1. TaPbNO2 [P4/mmm, tetragonal]: DFT-LDA average volume per atom 12.9 Å^3/atom
2. Pt4TaLa2Si3 [P-4m2, tetragonal]: vdW-DF3-opt2 average volume per atom 18.9 Å^3/atom
3. HfPbS3 [Pm-3m, cubic]: SevenNet-0 (machine-learned potential) average volume per atom 24.2 Å^3/atom; vs lab value: HfPbS3 (Pnma): volume = 23.40 Å³/atom (diffraction)
4. HgCa2O2I2 [C2/m, monoclinic]: GGA-PBEsol average volume per atom 23.3 Å^3/atom
5. PtIrRuMo3 [Amm2, orthorhombic], uniaxial [001] strain of -2.4%: GGA-PBEsol average volume per atom 14.5 Å^3/atom
6. chalcopyrite zinc germanium arsenide [I-42d, tetragonal], P = 0.5 GPa: HSE06 hybrid DFT average volume per atom 22.6 Å^3/atom; vs lab value: ZnGeAs2 (I-42d) at ambient pressure: volume = 22.40 Å³/atom (diffraction)
7. Sc3TiPd4 [I4/mmm], +2% biaxial strain in the (001) plane: PET-MAD-S 1.6 (machine-learned potential) average volume per atom 17.6 Å^3/atom
8. BiPd6Ca [Cmmm, orthorhombic], Cmmm ordered phase: r2SCAN meta-GGA average volume per atom 17.1 Å^3/atom